Computed values

CaH2 (Fm-3m), (110) facet, slab thickness = 5.7 Å | HSE06 hybrid DFT | calculated E_g: 2.48 eV
zinc-blende InP (F-43m) | PBE+D3(BJ) | mean atomic volume: 25.4 Å^3/atom [measured: volume 25.41 Å³/atom (diffraction)]
PbS, thin (001)-oriented layer, thickness ~15 Å, Zn replacing the outermost Pb atoms | DFT-LDA | ⟨d_NN⟩: 2.580 Å | height difference Δz between the highest and lowest atoms: 11.44 Å | substituent–host nearest-neighbor distance in the film: 2.301 Å
GeSb2SeTe3 (R3m) | rev-vdW-DF2 | unit-cell edge length a: 4.218 Å | unit-cell parameter c: 40.63 Å
Ta3Ge4Si2 (C2) | optB86b-vdW | DOS near E_F (about ±0.2 eV): 0.389 states/eV per atom
TaC (F-43m), (110) facet, slab thickness = 10.2 Å | r2SCAN meta-GGA | DOS near E_F (about ±0.2 eV): 0.349 states/eV per atom
GaInAs2 (P3m1), Cd substituting for In (site 1 of 2), 1 in 8 | PBE+D3 (remark: doubtful: it includes the strain energy of another functional's geometry) | substitution energy: 0.40 eV
ordered Si0.5Ge0.5 (P-6m2), aluminum replacing silicon (Al_Si) (next to 4 Si), substituted fraction x = 1/36 | DFT (PBE) (remark: doubtful) | substitution energy: 0.21 eV